Compound; Space group; System; Method; Calculated smallest direct gap [eV]; expt.
Ga2NAs; P3m1, #156; (11-20) slab, d_slab = 5.4 Å; DFT (PBEsol); 0.970; -
monoclinic GaAlO3; -; (100) slab, d_slab = 11.9 Å; DFT (PBE); 3.116; GaAlO3 (alloy, R-3c): band gap 6.45 eV (film, XPS energy-loss onset)
Si3C2Ge; Imm2; (100) surface, 9.4 Å film; DFT (PBEsol); 0.507; -
ordered AlP0.5As0.5; P3m1, #156; (11-20) slab, d_slab = 7.9 Å; DFT (PBE); 1.790; -
ordered In0.8Al0.2P0.4As0.6; C2, #5; (100) slab, d_slab = 9.4 Å; DFT (PBEsol); 1.044; -
SnGe2Se2Te; P3m1, #156; (11-20) slab, d_slab = 4.2 Å; HSE06@PBE; 1.695; -
scheelite-type SrMoO4; -; (001) slab, d_slab = 6.1 Å; HSE06@PBE; 5.659; -
Ga6PAs5; Cm; (010) surface, 18.2 Å film; DFT (PBE); 0.806; -
HfZrO4; P21; (100) surface, 10.2 Å film; DFT (PBEsol); 3.487; -
orthorhombic GeS; Pnma, #62; -; PBE0@PBE; 2.494; smallest direct gap 1.6 eV (single crystal, room-temperature absorption)
zabuyelite (Li2CO3); -; -; HSE06@PBE; 7.385; optical gap 7.5 eV (roughly, between 7.1 and 7.6 eV by the onset's assumed shape, at 295 K, by reflection electron energy loss spectroscopy)
CuPt-ordered GaP0.5As0.5; -; (11-20) slab, d_slab = 4.0 Å; PBE+D3(BJ)+SOC; 1.917; GaP0.5As0.5 (alloy, F-43m): smallest direct gap 2.04 eV (polycrystal, 1e+17 carriers per cm³, 300 K, electroreflectance)